DFT results

Q: What does PBE give for Mo2AsP (space group Pmc21)?
A: The K0 is 180 GPa.

Q: What does MACE-MPA-0 (machine-learned potential) give for the (111) surface of Pd (space group Fm-3m) (17.9 Å film)?
A: The surface formation energy is 1.3 J m-2.
As measured, Pd (fcc, Fm-3m) has a mean surface energy of 2.1 J/m².

Task: estimate the PBE result for MoNbN2 (space group P-6m2, #187).
Answer: electronic DOS in a window of about ±0.2 eV centered on the Fermi energy 0.450 states/eV per atom and mean Fermi speed 3.976 10⁵ m/s

Q: What does PBEsol give for magnesium chromate (space group Cmcm, #63)?
A: The a-axis lattice constant is 5.474 Å, the unit-cell edge length b is 8.330 Å, the unit cell dimension c is 6.361 Å, the mass per unit volume is 3.212 g cm⁻³, the mean distance to the closest neighbouring atom is 1.713 Å and the mean separation ⟨d⟩ between chromium and its 4 closest neighbors is 1.648 Å.
When MgCrO4 (Cmcm) is measured, a = 5.497, b = 8.368, c = 6.147 Å (diffraction, on the paper's own axes).

Q: What does rSCAN give for Al4GaAs3Sb2(11-20) surface (space group R3m, #160) (t_film = 8.3 Å)?
A: The calculated Eg (direct) is 1.527 eV.

Task: estimate the r2SCAN result for Mg4PBr5(10-10) surface (space group P-62m, #189) (t_film = 13.6 Å).
Answer: surface formation energy 0.1 J m-2

Q: What does PBEsol give for monoclinic dicopper tin trisulfide(010) surface (t_film = 17.1 Å)?
A: The surface formation energy is 0.5 J m-2.

Task: estimate the vdW-DF-C09 result for MgGaAlS4 (space group R3m, #160) (remark: doubtful: it includes the strain energy of another functional's geometry).
Answer: E_form -1.1 eV/atom

Task: estimate the PBEsol result for TiTlKF6 (space group P3m1, #156).
Answer: cell volume per atom 15 A^3/atom

Q: What does AM05 give for a P_C center (site 6 of 6) in MoSi5C6 (space group Cm, #8) (1 out of 18) (remark: doubtful: it includes the strain energy of another functional's geometry)?
A: The substitution energy is -0.6 eV.

Q: What does PBE give for AlAgCo (space group I4mm, #107)?
A: The mean Fermi speed is 4.403 10⁵ m/s.

Task: estimate the PBE result for a (010) slab of zirconium dioxide (about 10 Å thick, with selenium in place of the outermost oxygen).
Answer: mean distance to the closest neighbouring atom 2.216 Å, thickness excluding van der Waals radii 10.36 Å and distance from a substituted site to the nearest host atom in the film 2.870 Å

Q: What does PBEsol give for LiAsSe2 (space group C2/m, #12)?
A: The E_form is -0.5 eV/atom.

Q: What does PBE give for a C_N center (site 2 of 2) in delta-molybdenum mononitride (space group P63mc, #186) (1 out of 16)?
A: The a-axis lattice constant is 5.744 Å, the unit cell dimension c is 5.665 Å, the average nearest-neighbor distance at the 6-coordinate dopant site is 2.165 Å and the per-atom volume change ΔV/V0 is 0.181 %.

Task: estimate the PBEsol result for TaLu2AsO8 (space group Cm, #8).
Answer: mass per unit volume 8.553 g cm⁻³, mean distance to the closest neighbouring atom 1.928 Å, a-axis lattice constant 14.70 Å, unit-cell edge length b 3.728 Å, unit cell dimension c 5.210 Å and β (conventional cell) 93.55 °

Task: estimate the LDA result for a V_Cd[0] center in rubidium tetrachlorocadmate (space group I4/mmm, #139) (35-site supercell).
Answer: net spin magnetization integrated over the cell 0.000 Bohr magnetons and maximum spin magnetic moment on a single atom 0.000 Bohr magnetons

Q: What does PBEsol give for ScTaO4 (space group Pc)?
A: The E_form is -3.3 eV/atom.

Task: estimate the rVV10 result for a 2D slab of ordered GeS0.5Se0.5 (space group Pmc21, #26) (thickness of 2 layers).
Answer: mean distance to the closest neighbouring atom 2.509 Å, thickness excluding van der Waals radii 8.136 Å and average interlayer spacing 5.501 Å

Task: estimate the LDA result for Sc2Ge2S5 (space group P-3m1, #164).
Answer: hole effective mass (harmonic mean over directions) 0.603 mₑ

Task: estimate the r2SCAN result for HfZrSn2S8 (space group C222).
Answer: CBM effective mass 0.60 mₑ

Q: What does PBE give for the (010) surface of TiTaAl4 (space group Amm2) (3.9 Å film)?
A: The vacuum work function is 4.2 eV.

Q: What does vdW-DF2 give for Ge2Si(100) surface (space group I-4m2, #119) (hydrogen-terminated film, 6.0 Å thick) (remark: doubtful: it includes the strain energy of another functional's geometry)?
A: The γ (relative to bulk and molecular H2) is 0.199 J m-2.

Task: estimate the PBE result for a Pb_Ba center in 3C-barium ruthenate (1 out of 7).
Answer: electronic DOS in a window of about ±0.4 eV centered on the Fermi energy 0.644 states/eV per atom, DOS spin polarization near EF -0.55 %, net spin magnetization integrated over the cell 9.55 Bohr magnetons and maximum spin magnetic moment on a single atom 0.965 Bohr magnetons

Task: estimate the PET-OMat-S (machine-learned potential) result for a V_Si[0] center (next to 5 Si and 5 W) in MoW2Si6 (space group C2/m, #12) (relative to the pure elements, supercell of 27 atoms).
Answer: formation energy 2.3 eV